Simulation summary

Formula  Symmetry  Case  experiment  Method  Remark  Result
SrCdGe2As4  P1  -  -  PET-OMat-S (machine-learned potential)  -  V/N 26.6 Å^3/atom
LaPt4Ag  F-43m  -  -  PET-OMat-S (machine-learned potential)  without LO-TO splitting  ω_max(Γ) 217 cm^-1
ordered Ga0.625Al0.375P  R3m  -  -  r2SCAN  -  hole eff. mass (directional harmonic avg.) 0.328 m_e
Mn4Pt5  I4/mmm  -  -  PET-OMat-S (machine-learned potential)  not the ground state  lowest zone-center optical phonon frequency (negative if imaginary) 48.99 cm^-1
MnFe3Ga4  R3  -  -  PBEsol  -  electronic density of states near the Fermi level (within about 0.2 eV) 0.837 states/eV per atom; spin polarization near the Fermi level -24.82 %; largest on-site spin moment 2.474 Bohr magnetons
Ni4Ag3  I4/mmm  -  -  EAM (force field)  -  bulk elastic modulus 113 GPa
CaCoCuSi2  I-4m2  -  -  SevenNet-0 (machine-learned potential)  -  V/N 15.6 Å^3/atom
A15 Nb3Ir  -  -  volume = 16.89 Å³/atom (diffraction)  PBEsol  -  V/N 16.6 Å^3/atom
Lu3Rh2Pt  P4/mmm  -  -  HSE06  -  V/N 19.2 Å^3/atom
InGa3Al3Sb7  R3m  -  -  r2SCAN  -  hole eff. mass (directional harmonic avg.) 0.135 m_e; Voigt–Reuss–Hill shear modulus 31.45 GPa; Young's modulus (Voigt–Reuss–Hill average) 78.65 GPa; C11 99.12 GPa; C12 31.27 GPa
CoPd3  Cmmm  -  -  PBEsol+DMFT  -  largest persistent d-electron local moment in the paramagnet 1.914 Bohr magnetons; max. d-shell μ_inst 2.000 Bohr magnetons
tetragonal pentamolybdenum trisilicide  -  -  -  vdW-DF2  -  electronic density of states near the Fermi level (within about 0.4 eV) 0.670 states/eV per atom
Be2Cd2Se3Te  C2  -  -  PET-MAD-S 1.6+D3(BJ) (machine-learned potential)  -  E_form -0.73 eV/atom
Cd4SnTe5  Imm2  -  -  HSE06  -  calculated band gap 1.61 eV
AuAl  Cmmm  -  -  PBEsol+SOC  -  electronic density of states near the Fermi level (within about 0.2 eV) 0.213 states/eV per atom; average vF 12.25 10⁵ m/s
silicon tetraiodide  I-42m  -  -  HSE06+D3  -  calculated direct band gap 3.855 eV
Sr4ZnCdSi4O2S12  P-4  +1% uniaxial strain along [100]  -  HSE06  -  calculated direct band gap 4.479 eV; hole eff. mass (directional harmonic avg.) 1.331 m_e; strain energy 0.462 meV per atom; uniaxial stress σ (positive in tension) 0.640 GPa
Cu2ZnZrSe4  I-42m  -  -  vdW-DF-cx  -  V/N 23.4 Å^3/atom
Ba5Ga  P4/mmm  -  -  r2SCAN  -  C33 14.93 GPa; C44 6.02 GPa; Poisson's ratio (Voigt–Reuss–Hill average) 0.289; longitudinal sound speed in the polycrystalline material 2.153 km/s; polycrystalline transverse sound velocity 1.174 km/s; elastic-constant Debye temperature TD 102.8 K
Ca2Ir4LiSi3  P-4m2  -  -  TPSS  doubtful: it includes the strain energy of another functional's geometry  E_form -0.74 eV/atom
magnesium metagermanate  P4mm  -  MgGeO3 (Pbca): optical gap = 5.68 eV (polycrystal, 295 K, diffuse reflectance)  SCAN  -  calculated band gap 2.14 eV
BaSrPbF6  Imm2  -2% uniaxial strain along [100]  -  HSE06  -  calculated direct band gap 6.782 eV; strain energy 1.785 meV per atom; uniaxial stress σ (positive in tension) -1.421 GPa
Fe3Pd  Pmmn  -  -  PET-OMat-S (machine-learned potential)  without LO-TO splitting  ω_max(Γ) 256 cm^-1
EuPd3B  Pm-3m  -  -  PBEsol+SOC  -  electronic density of states near the Fermi level (within about 0.2 eV) 1.848 states/eV per atom; largest on-site spin moment 6.387 Bohr magnetons; maximum magnitude of the site-projected orbital moment 0.640 Bohr magnetons
ZrSnSSe3  -  two-dimensional crystal, -1% uniaxial strain in its plane, at right angles to a shortest lattice vector  -  HSE06  -  ionization energy 6.50 eV
SrCd2As2  P-3m1  +1.6% uniaxial strain along [0001]  -  PBEsol+D3  -  calculated direct band gap 0.235 eV
body-centered cubic silver phosphate  -  +0.75% biaxial strain in the (001) plane  -  PBEsol  -  median photon energy of the optical transitions 6.437 eV; strain energy 0.306 meV per atom; ⟨σ∥⟩ (tension positive) 0.672 GPa
Cs2SeI6  Fm-3m  -  -  PET-MAD-S 1.6 (machine-learned potential)  -  V/N 43.6 Å^3/atom
In4SnSb2Se  Ama2  -  -  TPSSh  doubtful: it includes the strain energy of another functional's geometry  relative energy E_rel (reference: I-42m ordering) 8.591 meV per atom
CI3F  Pnma  at 6 GPa  -  r2SCAN+D3(BJ)  -  hole eff. mass (directional harmonic avg.) 0.748 m_e
Pd2CuIn4  C2/m  at 1 GPa  -  r2SCAN  -  lattice parameter along the a axis 12.28 Å; lattice parameter b 4.319 Å; cell parameter along the c axis 5.473 Å; calculated density 8.818 g/cm³; average nearest-neighbor distance ⟨dNN⟩ 2.663 Å; ⟨d⟩ from the Pd site to its 10 NNs 2.796 Å
Y2GaAl4Si  Amm2  +1.5% biaxial strain in the (001) plane, other dimensions held  -  OFR2  -  electronic density of states near the Fermi level (within about 0.2 eV) 0.250 states/eV per atom